Ruddlesden-Popper strontium orthotitanate (pressurized to 5 GPa) was studied in PBEsol, where its atomic volume equals 13.0 Å³ per atom. Experimentally, Sr2TiO4 (I4/mmm) at ambient pressure has a volume of 13.58 Å³/atom (diffraction).